Measurements on SiO2 (amorphous) find an electron mass of 0.5 m_e (film, tunnelling effective mass, thermally grown thin oxide, Fowler-Nordheim tunnelling). DFT-PBE predicts that α-quartz silica (P3<sub>1</sub>21) ((0001)-plane biaxial strain: -1.5%) has a m<sub>e</sub>* of 0.49 mₑ. DFT-PBE gives KBiTe2 (R-3m) (+1.6% biaxial strain in the (0001) plane) a m<sub>e</sub>* of 0.15 mₑ. rev-vdW-DF2 gives PI3 (R-3) (remark: doubtful) a m<sub>e</sub>* of 0.71 mₑ. DFT-PBE predicts that Pb<sub>2</sub>SSe (Imma) has a m<sub>e</sub>* of 0.16 mₑ. DFT (LDA) gives CsCl-type cesium hydride (Pm-3m) a m<sub>e</sub>* of 0.33 mₑ. DFT-PBEsol predicts that scandia (Sc<sub>2</sub>O<sub>3</sub>) (R3m) has a m<sub>e</sub>* of 0.87 mₑ. DFT-PBE predicts that B<sub>2</sub>S<sub>2</sub>Te (I4<sub>1</sub>md) (pressure: 4.5 GPa) (remark: doubtful) has a m<sub>e</sub>* of 1.09 mₑ. Experimentally, unstrained Si (Fd-3m) has an electron mass of 0.26 mₑ (a conductivity mass). rSCAN predicts that 2H-silicon (+2.4% strain applied along the [0001] axis) (remark: doubtful) has a m<sub>e</sub>* of 0.27 mₑ.